crystal  symmetry  system  functional  atomic volume [Å3/atom]  observed
silver tungsten oxide (Ag4WO5)  I4/m  -  GGA-PBEsol  13  -
magnesium orthogermanate  I-42d  -  HSE  12  Mg2GeO4 (Fd-3m): volume 10.01 Å³/atom (diffraction)
Ca2PtNi3P4  P-4m2  -  HSE  15  -
Nb2CSe2  R-3m  (0001) biaxial strain, ε = -2%  rev-vdW-DF2  17  -
Al  Fm-3m  -  WC  16  volume 16.41 Å³/atom (diffraction)
manganese disulphide  P-3m1  (0001) biaxial strain, ε = +3.6%  rev-vdW-DF2  18  unstrained MnS2 (Pa-3): volume 18.76 Å³/atom (diffraction)
Ta4VW intermetallic  Pmmm  -  PET-OMat-S (machine-learned potential)  17  -
Fe7Pt intermetallic  Cmmm  -  MACE-MPA-0 (machine-learned potential)  13  -